DFT-r2SCAN gives tetragonal Hf₃VCo₄ [P4/mmm, tetragonal] (-1% biaxial strain in the (001) plane) a net moment of 0.63 μB/atom.
DFT-HSE06 gives TbPd4Au [F-43m] a net moment of 1.00 μB/atom.
rev-vdW-DF2 gives trigonal VSn₃Se₈ [P3̄m1, trigonal] (-2.25% biaxial strain in the (0001) plane, other dimensions held) a net moment of 0.09 μB/atom.
DFT-r2SCAN gives trigonal Ti₄FeAl₂O [P3̄m1, trigonal] a net moment of 0.15 μB/atom.
DFT-r2SCAN gives orthorhombic Ti₃MoAlCo [Amm2, orthorhombic] a net moment of 0.10 μB/atom.
r2SCAN+rVV10 predicts that O'3-NaNiO₂ [C2/m, monoclinic] has a net moment of 0.25 μB/atom.
mTASK gives monoclinic V₂Pt₂S₆TeSe [Cm, monoclinic] (on the lattice of Nb2Pt2S6TeSe) a net moment of 0.19 μB/atom.
LDA (VWN) predicts that cubic VReFe₄ [F4̄3m, cubic] has a net moment of 0.52 μB/atom.
AM05 predicts that D019 Ni₃In has a net moment of 0.13 μB/atom.
DFT-PBEsol gives tetragonal FeCo₂Sn [P4/mmm, tetragonal] (+1.6% biaxial strain in the (001) plane) a net moment of 1.34 μB/atom. Measurements on FeCo2Sn (Fm-3m) find a saturation moment per atom of 1.295 μB (film, 5 K, magnetometry).
DFT-HSE06 gives orthorhombic Mn₃Co₂PtCu₂ [Fmm2, orthorhombic] a net moment of 0.00 μB/atom.
WC predicts that B2 UAs has a net moment of 1.30 μB/atom.
AM05 gives cubic CeAu₂In [Fm3̄m, cubic] a net moment of 0.14 μB/atom.
DFT-PBEsol gives orthorhombic Co₅Cu₂Al₇ [Cmmm, orthorhombic] a net moment of 0.04 μB/atom.
DFT-PBEsol gives tetragonal SnMn₄Se₂Te₃ [I4̄m2, tetragonal] a net moment of 1.91 μB/atom.
MGGAC predicts that orthorhombic AgCoF₄ [Cmmm, orthorhombic] has a net moment of 0.00 μB/atom.
DFT-r2SCAN predicts that tetragonal RhCu₃Pd₂ [P4/mmm, tetragonal] has a net moment of 0.17 μB/atom.
PBEsol+SOC gives tetragonal Sc₃CoAg₂ [P4/mmm, tetragonal] a net moment of 0.07 μB/atom.
DFT-r2SCAN predicts that cubic KReF₆ [Fm3̄m, cubic] has a net moment of 0.25 μB/atom.
DFT-r2SCAN predicts that rhombohedral CrNiCo₄Al₂ [R3̄m, rhombohedral] has a net moment of 0.76 μB/atom.
DFT (LDA) gives Ba2CoPtN [P4/mmm] (at 6 GPa) a net moment of 0.00 μB/atom.
revPBE0 predicts that triclinic C₄H₂₄Cl₂N₈NiO₈Se₄ [P1̄, triclinic] (on the lattice of C4H24Cl2N8NiO8S4) has a net moment of 0.04 μB/atom.
DFT-PBEsol gives cubic CsMnC₃N₃ [Fm3̄m, cubic] (-2.25% uniaxial strain along [111], other dimensions held) a net moment of 0.12 μB/atom.
BLYP predicts that tetragonal MnAl₃ [P4₂/mnm, tetragonal] has a net moment of 0.25 μB/atom.